Simulation summary

Within GGA-PBEsol, a nickel dopant on a cobalt site (NiCo) (site 1 of 2) in Co₆FeGe [P6̄m2, #187] (1 in every 18 substituted) is found to have a unit cell dimension a of 4.966 Å, a c of 4.013 Å, an average nearest-neighbor distance at the 12-coordinate dopant site of 2.476 Å and a lattice volume change on a per-atom basis of 0.063 %.
Within r2SCAN meta-GGA, a tantalum dopant on a hafnium site (TaHf) in Zn₂NbHf [P4/mmm, #123] (1 in every 8 substituted) is found to have a unit cell dimension a of 4.122 Å, a c of 3.913 Å, an average nearest-neighbor distance at the 12-coordinate dopant site of 2.836 Å and a lattice volume change on a per-atom basis of -0.732 %.
Within r2SCAN meta-GGA, Pd substituting for Pt in RhPt3 [Pm-3m] (16.7% Pd) is found to have a unit cell dimension a of 3.900 Å, an average nearest-neighbor distance at the 12-coordinate dopant site of 2.758 Å and a lattice volume change on a per-atom basis of -0.447 %.
Experimentally, TeO2 (P41212) has a = 4.812, c = 7.616 Å (α (paratellurite), Guinier X-ray powder diffraction) and a density of 5.99 g/cm³ (tetragonal, 298 K, X-ray density). Within HSE06 hybrid DFT, α-tellurium dioxide [P4₁2₁2, #92] is found to have a unit cell dimension a of 4.885 Å, a c of 7.726 Å, a mass per unit volume of 5.750 g/cm³, a ⟨dNN⟩ of 1.870 Å and a minimum distance between any two atoms of 1.870 Å.
Within r2SCAN meta-GGA, an arsenic dopant on a phosphorus site (AsP) in In₂MgP₂ [P6₃/mmc, #194] (1 in every 16 substituted) is found to have a unit cell dimension a of 3.943 Å, a c of 17.04 Å, an average nearest-neighbor distance at the 6-coordinate dopant site of 2.735 Å and a lattice volume change on a per-atom basis of 0.521 %.
P substituting for S (site 1 of 4) in In3GaSe2S2 [Pm] (1 in 8) was studied in r²SCAN+D3(BJ), where its unit cell dimension a equals 6.756 Å, its lattice parameter b equals 3.896 Å, its c equals 16.12 Å, its average nearest-neighbor distance at the 3-coordinate dopant site equals 2.445 Å and its lattice volume change on a per-atom basis equals -0.616 %.
In experiments on La2Sn2O7 (Fd-3m), a = 10.697 Å (cubic pyrochlore, powder XRD). Within GGA-PBEsol, pyrochlore lanthanum stannate is found to have a unit cell dimension a of 10.70 Å.
Measurements on YTaO4 (P2/c) find a = 5.108 Å (powder XRD, on the paper's own axes). M'-YTaO4 [P2/c] was studied in GGA-PBEsol, where its unit cell dimension a equals 5.100 Å, its lattice parameter b equals 5.419 Å and its c equals 5.284 Å.
Measurements on Hg3ZrSe2Br6 (P21/c) find a = 7.02, c = 13.51 Å (diffraction, on the paper's own axes). Measurements on Hg3ZrSe2Br6 (phase not stated) find a density of 6.16 g/cm³ (calculated from lattice parameters, X-ray density). Hg3ZrSe2Br6 [P21/c] was studied in HSE06 hybrid DFT, where its unit cell dimension a equals 7.228 Å, its lattice parameter b equals 7.796 Å, its c equals 13.73 Å, its mass per unit volume equals 5.710 g/cm³, its ⟨dNN⟩ equals 2.583 Å and its cell angle beta (conventional cell) equals 90.24 degrees.
Within GGA-PBEsol, polonium monosulfide (PoS) [P1, #1] is found to have a unit cell dimension a of 4.043 Å, a lattice parameter b of 4.279 Å and a c of 10.79 Å.
Ga₂Zn₆SrBa₅ [P1, #1] (far configuration) was studied in r2SCAN meta-GGA, where its unit cell dimension a equals 6.171 Å, its lattice parameter b equals 9.452 Å, its c equals 15.19 Å and its minimum Sr–Sr separation equals 6.895 Å.
Within r2SCAN meta-GGA, a nitrogen dopant on a carbon site (NC) in TiZr₂C [P6̄m2, #187] (1 in every 8 substituted) is found to have a unit cell dimension a of 3.176 Å, a c of 15.69 Å, an average nearest-neighbor distance at the 6-coordinate dopant site of 2.202 Å and a lattice volume change on a per-atom basis of -0.538 %.
Within r2SCAN meta-GGA, an indium dopant on a cadmium site (InCd) (site 1 of 2) in HgCd₃Se₂Te₂ [Amm2, #38] (x_In = 16.7%) is found to have a unit cell dimension a of 4.544 Å, a lattice parameter b of 9.036 Å, a c of 12.75 Å, an average nearest-neighbor distance at the 4-coordinate dopant site of 2.785 Å and a lattice volume change on a per-atom basis of 2.034 %.
Within r2SCAN meta-GGA, ordered Cd₀.₂Hg₀.₈Te [Cm, #8] is found to have a unit cell dimension a of 8.048 Å, a lattice parameter b of 23.23 Å and a c of 4.645 Å.
Within r2SCAN meta-GGA, FeCs₂H₄ [I4/mmm, #139] is found to have a unit cell dimension a of 6.489 Å, a c of 8.142 Å, a mass per unit volume of 3.155 g/cm³, a ⟨dNN⟩ of 2.059 Å and an average nearest-neighbor distance around Cs (CN = 8) of 3.139 Å.
Within r2SCAN meta-GGA, Ti₄SiN₂ [Cmcm, #63] is found to have a unit cell dimension a of 3.149 Å, a lattice parameter b of 10.13 Å and a c of 10.61 Å.